First-principles data

We ran r²SCAN on Zr5Bi2 [C2/c] and found that its calculated energy gap is 0.0 eV.
We ran r2SCAN+rVV10 on Te3Se [Im-3m] and found that its calculated energy gap is 0.0 eV.
When TlV2WO8 [C2/m] is calculated with HSE06, the calculated energy gap is 0.0 eV.
When CuAuIn2Se4 [I-42m] is calculated with HSE06, the calculated energy gap is 0.2 eV.
When Tl2Cu2SnS4 [Ibam] is calculated with HSE06, the calculated energy gap is 1.0 eV. In the lab, Tl2Cu2SnS4 (Ibam) shows a band gap of 1.4 eV (powder).
We ran r2SCAN+rVV10 on AcMg3P3 [R-3] and found that its calculated energy gap is 1.7 eV.
We ran HSE06 on LiSrAuS2 [P2/c] and found that its calculated energy gap is 3.0 eV.
When CaSeO3 [P21] is calculated with HSE06, the calculated energy gap is 5.5 eV.
We ran HSE06 on AcGeMoO6 [P312] and found that its calculated energy gap is 2.0 eV.
When LaMo2F11 [Ibam] is calculated with HSE06, the calculated energy gap is 2.9 eV.
We ran HSE06 on AgInTeSe [Cc] and found that its calculated energy gap is 0.9 eV.
We ran HSE06 on Cs3PaNp2Se6 [C2/m] and found that its calculated energy gap is 0.0 eV.
When RaMnO2 [P3121] is calculated with HSE06, the calculated energy gap is 2.3 eV.
When ordered Hf0.75Zr0.25N [P63/mmc] is calculated with HSE06, the calculated energy gap is 0.0 eV.
When ordered Cs1.5K0.5AuH3 [P-3m1] is calculated with HSE06, the calculated energy gap is 2.8 eV.
When In2Te3 [P21/c] is calculated with r2SCAN+rVV10, the calculated energy gap is 1.1 eV. In the lab, In2Te3 (β, F-43m) shows a band gap of 1.02 eV (300 K, indirect, optical).